Task: estimate the hybrid DFT (HSE06) result for PbGe3C2 [P3m1] (at 5 GPa).
Answer: calculated electronic band gap 0.0 eV

Task: estimate the DFT (r2SCAN) result for BaLa2RuY [#123].
Answer: volume per atom 36 Å3/atom

Q: What does PBEsol+D3(BJ) give for CaCd3 [#221]?
A: The volume per atom is 22 Å3/atom.

Q: What does DFT (r2SCAN) give for ZrTe [P4/nmm] (remark: without LO-TO splitting)?
A: The top zone-centre optical mode is 201 cm^-1.

Task: estimate the DFT (r2SCAN) result for At3In2 [#141] (remark: without LO-TO splitting).
Answer: top zone-centre optical mode 97 cm^-1

Task: estimate the rVV10 result for Br4ClIIn2 [#1].
Answer: harmonic mean of the directional hole effective masses 1.173 m0, G_VRH 7.32 GPa, E_VRH 18.95 GPa, max. Γ phonon freq. (computed cell) 224.3 cm^-1, mixing enthalpy with respect to Cm InClBr2 and Cm InIBr2 0.700 meV atom⁻¹ and ν (Hill average) 0.295

Task: estimate the hybrid DFT (HSE06) result for SnTe [#166].
Answer: calculated electronic band gap 0.0 eV
Experimentally, SnTe (rock salt, Fm-3m) has a band gap of 0.18 eV.

Task: estimate the DFT-LDA result for SeSn [#42] (at a pressure of 2 GPa).
Answer: lowest zone-center optical phonon frequency (negative if imaginary) 43.67 cm^-1

Task: estimate the PET-OMat-S (machine-learned potential) result for SrPbV2O8 [P-3].
Answer: lowest zone-center optical phonon frequency (negative if imaginary) -55.40 cm^-1

Task: estimate the hybrid DFT (HSE06) result for Cu2SnTe3 [Imm2] (-0.8% biaxial strain in the (001) plane) (remark: doubtful).
Answer: calculated electronic band gap 0.3 eV

Task: estimate the DFT (r2SCAN) result for InAl2BN4 [P-42m] (at 5 GPa).
Answer: a-axis lattice constant 4.350 Å, c 4.239 Å, mass density 4.878 g/cc, mean nearest-neighbour (NN) spacing 1.764 Å, minimum first-shell distance around Al 1.898 Å and d_max from Al to its first coordination shell 1.898 Å

Q: What does rVV10 give for AlCl6Sc [#5] (with the lattice vectors of YAlCl6) (remark: without LO-TO splitting)?
A: The top zone-centre optical mode is 353 cm^-1.

Q: What does DFT (PBEsol) give for In2O6SnSr [#148]?
A: The total (electronic + ionic) dielectric constant is 10.

Q: What does HSEsol give for AlCr2Mn3 [#123] ((001)-plane biaxial strain: +1.5%)?
A: The calculated electronic band gap is 0.0 eV.

Task: estimate the PET-MAD-S 1.6+D3(BJ) (machine-learned potential) result for I3Te [#8].
Answer: volume per atom 41 Å3/atom

Task: estimate the SevenNet-0 (machine-learned potential) result for Cr3V [#71].
Answer: volume per atom 12 Å3/atom